| Crystal | Space group | System | Method | Remark | Result | experiment |
|---|---|---|---|---|---|---|
| Sr2LaNbN4 | Pmn21 | neutral Nb vacancy, 32-atom cell, from the pure elements | LDA | doubtful: it includes the strain energy of another functional's geometry | energy of formation 13.65 eV | - |
| WMoS2Se2 | No. 156 | - | DD-r2SCANH | - | calculated width of the largest electronic gap close to EF 1.311 eV; calculated HOMO-LUMO gap 1.311 eV | WMoS2Se2 (alloy, P63/mmc): optical gap 1.74 eV (nanostructure, UV-Vis absorbance) |
| TaMoN | No. 129 | Ag(Mo), Ag doping level: 12.5% | vdW-DF3-opt2 | - | DOS near EF (about ±0.4 eV) 0.391 states/eV per atom | - |
| CsClF6 | R-3 | (11-20) surface, 3.9 Å film | HSE06 | - | calculated band gap Eg 4.31 eV | - |
| Sr5Ga2Sn | Fmmm | neutral Sr vacancy (8-fold site), 32-atom cell, from the pure elements | HSE06 | doubtful: it includes the strain energy of another functional's geometry | energy of formation 1.53 eV | - |
| Mg2Hg3Zn2SbTe6 | No. 1 | dopants close together | r2SCAN | doubtful: the cells may differ in a second way, such as a distortion that only some of them made, so their differences needn't come from the stated change | pair binding energy (negative = bound) -0.310 eV | - |
| TaNbCr3Co | No. 10 | - | BEEF-vdW | - | DOS near EF (about ±0.4 eV) 1.231 states/eV per atom; spin polarisation in the vicinity of the Fermi level -1.74 %; maximum local spin moment 0.792 μB | - |
| Pd2Te3Se | No. 4 | neutral v(Pd) (next to 1 Se and 5 Te), supercell of 24 atoms | HSE06 | - | calculated HOMO-LUMO gap 0.000 eV | - |